DFT results

HSE06 run on Nb4AlSiC2 (space group P-6m2, #187), Ge on the Si site, 1 out of 4 finished: substitution energy E_sub = 0.15 eV
revTPSS run on Ag2Pt2AlGa (space group Pm, #6) (remark: doubtful: it includes the strain energy of another functional's geometry) finished: formation enthalpy = -0.42 eV per atom
SCAN run on In2Al6P5As3 (space group P3m1), neutral In vacancy (next to 4 P), 64-atom cell, from the pure elements (remark: doubtful: it includes the strain energy of another functional's geometry) finished: E_form = 4.00 eV
r²SCAN run on Sc5Ge2Te2 (space group Cmce, #64), Si on the Ge site, 1 out of 8 finished: unit-cell parameter a = 14.31 angstrom, unit-cell edge length b = 7.403 angstrom, unit-cell edge length c = 7.417 angstrom, mean dopant–neighbour distance over the 9 closest atoms = 2.806 angstrom, change in average atomic volume = -0.304 %
vdW-DF3-opt2 run on Ni3Ti-type TiPd3 (remark: doubtful: the average over energy may be far from the value at the Fermi level itself, and can even change the other way) finished: near-Fermi-level density of states (DOS, window half-width ≈ 0.4 eV) = 0.524 states/eV per atom
BEEF-vdW run on BaMgAu, (101) film, about 12 Å thick (on the ordered crystal's own axes), with Cu for the outermost Au finished: near-Fermi-level density of states (DOS, window half-width ≈ 0.2 eV) = 0.762 states/eV per atom
SG4 run on LaNi2Al5(010) surface (space group Immm, #71), 17.5 Å slab finished: workfunction = 3.93 eV
DD-RSH-CAM+SOC run on BaLaZnNbO6 (space group P1), neutral O vacancy (site 1 of 6), 40-atom cell finished: calculated largest gap near E_F = 3.183 eV, calculated gap between the highest occupied and lowest unoccupied levels = 3.183 eV
PBEsol run on Cu2HgSnSe3Te (space group Cm) finished: near-Fermi-level density of states (DOS, window half-width ≈ 0.4 eV) = 0.172 states/eV per atom
r²SCAN run on HfNb2Mo8 (space group C2/m), (001) surface, 13.7 Å film finished: mean nearest-neighbor separation = 2.664 angstrom, film thickness t from the outermost nuclear positions = 12.78 angstrom, minimum interatomic distance = 2.483 angstrom
PBEsol run on Ti3SiC (space group Cmcm, #63), Mo on the Ti site (14-fold site), 1 out of 18 finished: near-Fermi-level density of states (DOS, window half-width ≈ 0.4 eV) = 0.578 states/eV per atom
LDA run on BaScAuTe3(110) surface (space group Cmcm, #63), 8.3 Å slab (remark: doubtful: it includes the strain energy of another functional's geometry) finished: surface energy = 0.56 J/m2
MACE-MPA-0 (machine-learned potential) run on Sc3O (space group R-3c) finished: bulk modulus B = 91 GPa
HISS run on monoclinic LaVO4 finished: calculated largest gap near E_F = 5.850 eV, calculated gap between the highest occupied and lowest unoccupied levels = 5.850 eV; vs experimental value: optical gap = 3.4 eV (roughly, from a Tauc plot that assumes an indirect gap, at room temperature, by diffuse reflectance, on a polycrystal)
PBEsol run on Co2AgCu(11-20) surface (space group R3m, #160), 5.2 Å slab finished: workfunction = 4.40 eV
optB88-vdW run on Al2B2N3As(010) surface (space group Cm, #8), 4.0 Å slab (remark: doubtful: it includes the strain energy of another functional's geometry) finished: surface energy = 1.14 J/m2